Computed values

DFT (PBEsol) gives NaCl-type silver chloride a volume of 20.2 Å³ per atom. In the lab, AgCl (Fm-3m) shows a volume of 21.33 Å³/atom (diffraction).

r2SCAN+D3(BJ) predicts that Ge11C (P3m1) has a volume of 21.0 Å³ per atom.

PET-MAD-S 1.6 (machine-learned potential) predicts that orthorhombic Zn2MgO3 (Imm2) has a volume of 11.8 Å³ per atom.

PET-OMAD-S (machine-learned potential) predicts that monoclinic Al2Ga2InAs5 (Cm) (+2% biaxial strain in the (001) plane) has a volume of 24.4 Å³ per atom.

DFT (PBE) predicts that cubic SnAg2Zn (Fm-3m) has a volume of 19.5 Å³ per atom.

DFT (PBEsol) gives monoclinic SnPb3 (C2/m) a volume of 29.2 Å³ per atom.

DFT (PBEsol) predicts that tetragonal NbHfEuKO6 (P4/nmm) has a volume of 13.2 Å³ per atom.

DFT (PBE) predicts that tetragonal SnCdTl2Te4 (I-42m) (+1.5% uniaxial strain along [110]) has a volume of 34.8 Å³ per atom. Measurements on unstrained SnCdTl2Te4 (I-42m) find a volume of 32.02 Å³/atom (175 K, diffraction).

DFT (PBEsol) gives tetragonal Al2BiLaO6 (P4/mmm) a volume of 10.7 Å³ per atom.

DFT (PBE) gives tetragonal Nb2Ta2HfN5 (I4mm) (-0.75% biaxial strain in the (001) plane) a volume of 10.9 Å³ per atom.

DFT (PBEsol) gives trigonal Zn2CdS3 (P3m1) (+1.6% biaxial strain in the (0001) plane) a volume of 21.4 Å³ per atom.

SevenNet-l3i5 (machine-learned potential) gives rhombohedral NiCoO2 (R-3m) (+1.2% biaxial strain in the (11-20) plane) (remark: doubtful: it relaxed to a cell whose proportions differ from the given one's by over 8%) a volume of 9.9 Å³ per atom.

DFT (PBEsol) gives tetragonal Co2RhTa (P4/mmm) a volume of 12.5 Å³ per atom.

CHGNet 0.3.0 (machine-learned potential) gives monoclinic Pb2TaScGe2 (C2) (+3% biaxial strain in the (100) plane) a volume of 22.4 Å³ per atom.

DFT (PBEsol) predicts that orthorhombic Zr2N2O (Pnma) has a volume of 11.1 Å³ per atom.

DFT (PBEsol) predicts that L10 FeNi (P4/mmm) has a volume of 10.8 Å³ per atom. Experimentally, it has a volume of 11.49 Å³/atom (diffraction).

DFT (PBEsol) predicts that MoIr3 (Pm-3m) has a volume of 14.3 Å³ per atom. As measured, MoIr3 (P63/mmc) has a volume of 14.29 Å³/atom (diffraction).

DFT (PBEsol) gives trigonal Al3Pt2 (P-3m1) (-1.6% biaxial strain in the (0001) plane) a volume of 15.6 Å³ per atom.

MACE-MPA-0+D3(BJ) (machine-learned potential) predicts that orthorhombic Mo2Se3Te (Imm2) (-3% biaxial strain in the (010) plane) has a volume of 20.5 Å³ per atom.

PET-OMAD-S+D3(BJ) (machine-learned potential) predicts that GaN (P63/mmc) has a volume of 9.4 Å³ per atom. As measured, GaN (P63mc) has a volume of 11.52 Å³/atom (diffraction).

DFT (PBEsol) predicts that tetragonal AlGaMgSe4 (I-4) has a volume of 25.0 Å³ per atom.

DFT-LDA predicts that cubic GaAlAu (F-43m) has a volume of 17.8 Å³ per atom.

vdW-DF-C09 gives LiBiPb2O6 (R3) (-1% biaxial strain in the (0001) plane) a volume of 14.1 Å³ per atom.

SevenNet-0 (machine-learned potential) predicts that tetragonal PbNiCu2S4 (I-4) (+0.8% uniaxial strain along [001]) has a volume of 20.1 Å³ per atom.

DFT (PBEsol) gives Sr2HfFeO6 (Fm-3m) (+1.6% biaxial strain in the (001) plane) (remark: doubtful) a volume of 12.2 Å³ per atom.

PET-OMat-S (machine-learned potential) predicts that W3VGeSi7 (Cm) has a volume of 13.7 Å³ per atom.

MACE-MPA-0 (machine-learned potential) gives tetragonal GeY2S4 (I-4m2) (+2.25% uniaxial strain along [001]) a volume of 24.3 Å³ per atom.

DFT-LDA predicts that trigonal ZnHgNCl (P3m1) has a volume of 19.5 Å³ per atom.

PET-OMat-S (machine-learned potential) gives EuGe2 (P6/mmm) a volume of 24.3 Å³ per atom.

PBEsol+D3(BJ) predicts that antifluorite potassium sulfide has a volume of 31.3 Å³ per atom. Measurements on it find a volume of 33.65 Å³/atom (diffraction).

MACE-MPA-0 (machine-learned potential) gives tetragonal NbTaS5 (I4mm) a volume of 35.1 Å³ per atom.

SevenNet-0 (machine-learned potential) predicts that orthorhombic W2Ta (Fmmm) (+0.75% biaxial strain in the (001) plane) has a volume of 16.9 Å³ per atom.